{"formula": "CuBS2", "sg": "I-42d, tetragonal", "case": "+1% isotropic strain within the (110) plane", "xc": "r2SCAN", "volume [Å³ per atom]": 14.3}
{"formula": "SnCo", "sg": "Cmcm, orthorhombic", "xc": "HSE06", "calculated band gap [eV]": 0.00, "expt.": "SnCo (P6/mmm): band gap 0 eV (metallic, no gap)"}
{"formula": "Al3Ga2InSb6", "sg": "P3m1, trigonal", "case": "+1% isotropic strain within the (11-20) plane", "xc": "PET-MAD-S 1.6+D3(BJ) (machine-learned potential)", "volume [Å³ per atom]": 30.1}
{"formula": "ZnSiN2", "sg": "R-3m, rhombohedral", "xc": "r2SCAN", "volume [Å³ per atom]": 8.6}
{"formula": "AuPdHf2", "sg": "Fm-3m, cubic", "xc": "LDA (VWN)", "density of states within about 0.2 eV of the Fermi level [states/eV per atom]": 1.013, "mean Fermi velocity [10⁵ m/s]": 4.343}
{"formula": "InGaAsBi", "sg": "P3m1", "xc": "AM05", "calculated band gap [eV]": 0.00}
{"formula": "RhCo4", "sg": "I4/m, tetragonal", "case": "-1% isotropic strain within the (001) plane", "xc": "PBEsol", "remark": "without LO-TO splitting", "top optical phonon [cm⁻¹]": 255}
{"formula": "NbTiCSi", "sg": "Pmm2, orthorhombic", "xc": "vdW-DF2", "volume [Å³ per atom]": 14.9}
{"formula": "NiTiZr2", "sg": "P4mm, tetragonal", "xc": "HSE06", "density of states within about 0.2 eV of the Fermi level [states/eV per atom]": 0.832, "mean Fermi velocity [10⁵ m/s]": 3.122}
{"formula": "Ti2TaScP2", "sg": "I4mm, tetragonal", "xc": "optB88-vdW", "energy of formation [eV per atom]": -1.02}
{"formula": "Li2CsSb", "sg": "Amm2, orthorhombic", "xc": "WC", "remark": "doubtful", "hole mass (harmonic mean over directions) [m_e]": 0.366}
{"formula": "Pt5IrNb2", "sg": "I4/mmm, tetragonal", "xc": "HSE06", "volume [Å³ per atom]": 15.4}
{"formula": "Be3HgSTe3", "sg": "Amm2, orthorhombic", "xc": "r2SCAN", "mean electron mass [electron masses]": 0.15}
{"formula": "VTiGe", "sg": "P-62m, hexagonal", "xc": "HSE06", "calculated band gap [eV]": 0.00}
{"formula": "ordered Mg0.4Zn0.6S0.4Se0.2Te0.4", "sg": "Cm, monoclinic", "xc": "PBEsol", "energy of formation [eV per atom]": -0.78}
{"formula": "Pt2B", "sg": "Pnnm, orthorhombic", "xc": "SCAN+rVV10", "energy of formation [eV per atom]": -0.31}